Calculated properties

Mg1 Zn7 (space group P-6m2) was studied in PET-OMat-S (machine-learned potential), where its bulk modulus equals 65 GPa.
chalcopyrite AgAlSe2 (+3% equibiaxial strain in (110), other strain components zero) was studied in PBE, where its energy relative to the unstrained cell equals 15.61 meV/atom and its mean in-plane stress, positive in tension equals 3.110 GPa.
B3 Co1 Ni2 (space group C2/m) was studied in r2SCAN, where its density of states within about 0.4 eV of the Fermi level equals 0.341 states/eV per atom and its energy relative to the Amm2 order equals -2.426 meV/atom.
Mn2Co3O8 (space group Cmce) was studied in r2SCAN, where its largest spin moment on one atom equals 4.040 μB.
Within MACE-MPA-0 (machine-learned potential), O4 Rb1 Sc1 Ti1 (space group I4mm) is found to have a volume of 15 Å³ per atom.
Al2 Se3 (space group P-3m1) (uniaxial [1-100] strain of +0.8%) was studied in PBE+D3(BJ) (remark: doubtful: the gap is so narrow that the bands may be inverted), where its mean electron effective mass equals 0.26 electron masses.
Co3MnSiO7 (space group P63) was studied in PBE+U, where its largest spin moment on one atom equals 2.950 μB.
In5P2As3 (space group R3m) was studied in PET-OMAD-S (machine-learned potential), where its elastic constant C44 equals 23.06 GPa, its Poisson's ratio (Hill average) equals 0.295, its Vickers hardness (empirical estimate) equals 4.082 GPa, its longitudinal speed of sound in a polycrystal equals 4.199 km/s, its transverse speed of sound in a polycrystal equals 2.263 km/s and its elastic Debye temperature equals 250.5 K.
Pb2 Se1 Te1 (space group C2/m) (R-3m configuration) was studied in PBE (remark: doubtful: it includes the strain energy of another functional's geometry), where its energy relative to the C2/m order equals -10.51 meV/atom.
Within LDA, a sheet of MnC2N2S2 (on the lattice of CoC2N2S2) is found to have a mean distance to the nearest neighbour of 1.405 Å, a height between the outermost atoms of 2.837 Å and a mean distance from the Mn site to its 2 nearest neighbours of 1.830 Å.
BaPbHf2O6 (space group Amm2) was studied in PBEsol, where its theoretical band gap equals 3.7 eV.
Within PBE, Li2TaNbO6 (space group R3) (+2% biaxial strain in the (0001) plane) is found to have a lattice constant a of 5.292 Å, a lattice constant c of 13.81 Å, a density of 5.706 g/cm³, a mean distance to the nearest neighbour of 1.958 Å, a shortest distance from Ta to its first shell of neighbours of 1.917 Å and a longest distance from Ta to its first shell of neighbours of 2.120 Å.
Within PBEsol, cubic Laves phase HfNi2 is found to have a volume of 13 Å³ per atom. Measurements on it find a volume of 13.72 Å³/atom (diffraction).
Within B3LYP, Bi2 Ga1 O6 Sc1 (space group R3) (uniaxial [0001] strain of -1.5%) is found to have a theoretical band gap of 4.6 eV.
Within r2SCAN, Hf1 Si6 Ta5 Ti4 (space group Amm2) is found to have a density of states within about 0.4 eV of the Fermi level of 0.612 states/eV per atom.
In1 N6 Sc1 Y4 (space group P-6m2) was studied in MACE-MPA-0 (machine-learned potential) (remark: without LO-TO splitting), where its highest zone-center phonon frequency equals 543 cm⁻¹.
Na3V6N11 (space group P4bm) (+1.2% biaxial strain in the (100) plane) was studied in PET-MAD-S 1.6 (machine-learned potential), where its energy relative to the unstrained cell equals 1.160 meV/atom and its mean in-plane stress, positive in tension equals 1.111 GPa.
Within PBEsol, Al1 Ga1 Sb2 (space group P3m1) (uniaxial [11-20] strain of -1.5%) is found to have a lattice constant a of 4.327 Å, a lattice constant c of 21.45 Å, a density of 4.922 g/cm³, a mean distance to the nearest neighbour of 2.643 Å, a shortest distance from Al to its first shell of neighbours of 2.646 Å and a longest distance from Al to its first shell of neighbours of 2.679 Å.
niningerite (MgS) (-1.5% (001) biaxial strain) was studied in PBE, where its static dielectric constant equals 15. Experimentally, unstrained MgS (rock salt, Fm-3m) has a static permittivity of 11.
Within MACE-MPA-0 (machine-learned potential), Al1 O3 Sc1 (space group R32) is found to have a bulk modulus of 190 GPa. Measurements on Al1 O3 Sc1 (GdFeO3-type perovskite, Pnma) find a bulk modulus of 218 GPa (isothermal, from high-pressure compression).
S1 Se1 Sn2 Te2 (space group P3m1) was studied in MS2 (remark: doubtful: it includes the strain energy of another functional's geometry), where its formation energy equals -0.2 eV per atom.
Within PBE, As1 Ga1 In2 Sb2 (space group P3m1) (uniaxial [1-100] strain of +2%) is found to have a lattice constant a of 4.551 Å, a lattice constant c of 10.97 Å, a density of 5.285 g/cm³, a mean distance to the nearest neighbour of 2.698 Å, a shortest distance from Sb to its first shell of neighbours of 2.687 Å and a longest distance from Sb to its first shell of neighbours of 2.881 Å.
Within PBEsol, As2 Ga1 In1 (space group P3m1) is found to have a bulk modulus of 60 GPa.
Within PET-OMat-S+D3(BJ) (machine-learned potential), Mo2 S7 Se1 W2 (space group P3m1) is found to have a volume of 18 Å³ per atom.
InAl3N4 (space group P3m1) was studied in AM05, where its theoretical band gap equals 1.3 eV.
Within PBE, TaVN2 (space group P-6) is found to have a volume of 11 Å³ per atom.
Within r2SCAN, As3 La1 Sb2 (space group P-6m2) is found to have a volume of 26 Å³ per atom.
Within PBEsol, TiNbNi2Si4 (space group P2/m) (remark: doubtful: it includes the strain energy of another functional's geometry) is found to have a formation energy of -0.5 eV per atom.
Within PBE, Ga1 In1 N2 (space group Pmn2_1) (uniaxial [010] strain of +1%) is found to have a theoretical smallest direct gap of 0.271 eV. In the lab, In0.5Ga0.5N (alloy, wurtzite, P63mc) shows a band gap of 1.75 eV (film, 295 K, optical absorption).
Mo1 O6 W1 (space group P2_1) (-1% (001) biaxial strain) was studied in r2SCAN (remark: doubtful), where its mean electron effective mass equals 0.84 electron masses.
Co2 Fe1 Ni1 (space group Cmmm) (-1.5% (001) biaxial strain) was studied in MACE-MPA-0 (machine-learned potential), where its volume equals 11 Å³ per atom.
A two-dimensional structure of As1 Ge1 Se1 (ΔL/L0 = +2% along the in-plane direction orthogonal to a shortest lattice vector, other dimensions clamped) was studied in SevenNet-l3i5 (machine-learned potential) (remark: without LO-TO splitting), where its highest zone-center phonon frequency equals 271 cm⁻¹.